DFT results

At the r²SCAN+D4 level, GaSCl (No. 38) (biaxially strained by -0.75% in the (001) plane) shows a V/N of 25.6 A^3/atom.
At the DFT-LDA level, LaCo (No. 194) (remark: doubtful: the run may have ended in a false, metastable or unconverged electronic or spin state) shows a V/N of 20.7 A^3/atom.
At the PET-OMAD-S (machine-learned potential) level, ordered Cd0.8Mg0.2S0.2Te0.8 (No. 160) shows a V/N of 32.0 A^3/atom.
At the GGA-PBEsol level, ScSi2 (No. 12) shows a V/N of 17.3 A^3/atom. In the lab, ScSi2 (P6/mmm) shows a volume of 14.97 Å³/atom (diffraction).